First-principles data

With HSE06, we obtain for triclinic Cu3V2O8 (#2) a calculated maximum bandgap in the neighbourhood of the Fermi energy of 2.918 eV, a calculated energy gap between occupied and unoccupied states of 2.918 eV and a maximum local spin moment of 0.761 Bohr magnetons. In experiments on Cu3V2O8 (P-1), the band gap is 2.18 eV (powder, diffuse reflectance).